Mg4SSe2Te (Pmm2), 2 GPa by HSE06@PBE → calculated smallest direct gap 2.858 eV
Mg2Al2O5 (P63/mmc) by DFT (PBEsol) → extinction coefficient at 193 nm 0.359, long-wavelength refractive index (mean over directions) 1.789, birefringence (extraordinary less ordinary index) -0.036
Au3Zn (Immm) by MACE-MPA-0 (machine-learned potential) → formation energy -0.13 eV/atom
MnNi2Co (I4/mmm) by MEAM (force field) → volume 11.3 Å³/atom
wurtzite ZnO (P63mc) by r2SCAN meta-GGA → electron effective mass 0.19 m_e [observed: electron mass = 0.28 m_e (wurtzite, isotropic)]
C6H2F2N2O (P212121) by r²SCAN+D3(BJ) (remark: doubtful) → electron effective mass 4.20 m_e
InAlPSb (P-4m2), lattice parameters set to InGaPSb values by DFT (PBEsol) → elastic constant C33 87.27 GPa, elastic constant C44 36.25 GPa, Poisson's ratio (Hill average) 0.293, longitudinal speed of sound in a polycrystal 4.694 km/s, transverse speed of sound in a polycrystal 2.541 km/s, elastic Debye temperature 281.9 K
Ag6SO6 (R-3) by DFT (PBEsol) → volume 12.9 Å³/atom
Ba2IrZnO6 (Fm-3m) by MACE-MPA-0 (machine-learned potential) → shear modulus (Hill average) 42.84 GPa, Young's modulus (Hill average) 114.2 GPa, Poisson's ratio (Hill average) 0.333, longitudinal speed of sound in a polycrystal 4.780 km/s, transverse speed of sound in a polycrystal 2.391 km/s, elastic Debye temperature 331.9 K
ordered MnS0.75Se0.25 (P3m1), lattice parameters set to Cd4S3Se values by DFT (PBEsol) (remark: doubtful: the gap is so narrow that the bands may be inverted) → hole mass (harmonic mean over directions) 0.265 m_e
Ir2HgGa (Fm-3m) by TM → density of states within about 0.2 eV of the Fermi level 0.327 states/eV per atom, mean Fermi velocity 7.118 10⁵ m/s
Y2ZnN (Cmcm) by DFT (PBEsol) → density of states within about 0.2 eV of the Fermi level 0.451 states/eV per atom
C2H6Mg (P21/c) by rVV10 → electron effective mass 0.50 m_e
NbGaF3 (Pm-3m) by DFT (PBEsol) → volume 14.8 Å³/atom
Bi3SbSeTe5 (R3m) by r²SCAN+D3(BJ) → hole mass (harmonic mean over directions) 0.265 m_e
FeIr2Co (Pmmn) by MS-B86bl → density of states within about 0.2 eV of the Fermi level 0.944 states/eV per atom, spin polarisation near the Fermi level 42.20 %, largest spin moment on one atom 2.389 μB
ScInO3 (R-3) by DFT (PBEsol) → static dielectric constant 13.5
MgCd2ZnS4 (P-42m) by PET-MAD-S 1.6 (machine-learned potential) → volume 23.1 Å³/atom
LaCuV2O7Cl (P4/mmm) by r2SCAN meta-GGA → magnetic moment 0.08 μB/atom
Nb3Ru4Ag (I4/mmm) by HSE06 hybrid DFT → calculated band gap 0.00 eV
PbHg3TeSe3 (Cm) by DFT (PBEsol) → electron effective mass 0.17 m_e
IrCo5 (C2/m) by DFT (PBEsol) → density of states within about 0.2 eV of the Fermi level 1.395 states/eV per atom, spin polarisation near the Fermi level -35.10 %, largest spin moment on one atom 1.750 μB
SrPtO3 (P63/mmc) by HSE06 hybrid DFT → calculated smallest direct gap 3.854 eV
CuNiAl12 (R-3), ε = -1.5% along [11-20], all other strain components zero by r2SCAN meta-GGA → mean distance to the nearest neighbour 2.688 Å, shortest distance from Cu to its first shell of neighbours 2.710 Å, longest distance from Cu to its first shell of neighbours 2.779 Å
TiNbRh2Cu (Ama2) by MACE-MPA-0 (machine-learned potential) → volume 15.7 Å³/atom
Ca4Zr3O10 (I4/mmm), 2 GPa by DFT (PBEsol) → hole mass (harmonic mean over directions) 1.365 m_e
NiZn3 (I4/mmm) by rMS-RPBEl → density of states within about 0.2 eV of the Fermi level 0.291 states/eV per atom, mean Fermi velocity 8.012 10⁵ m/s
TlPbI3 (thallium lead triiodide) (Cmcm) by DFT-LDA → calculated band gap 1.95 eV [observed: band gap = 2.3 eV]
MgSiN2 (Cm), on the lattice of MgGeN2 by DFT (PBEsol) → bulk modulus 113 GPa [observed: unstrained MgSiN2 (Pna21): bulk modulus = 184 GPa (powder)]
MgIrNiGa (F-43m) by DFT-LDA → density of states within about 0.2 eV of the Fermi level 0.421 states/eV per atom, mean Fermi velocity 5.279 10⁵ m/s, shear modulus (Hill average) 45.97 GPa, Young's modulus (Hill average) 127.3 GPa, elastic constant C11 200.0 GPa, elastic constant C12 175.2 GPa
RuF2I2 (Cmmm) by vdW-DF2 → largest spin moment on one atom 1.318 μB
RuCoNi2 (Imm2) by PBEsol+DMFT → largest lasting moment of a d shell in the paramagnet 0.778 μB, largest instantaneous moment of a d shell 1.624 μB, mass enhancement of the quasiparticles 1.968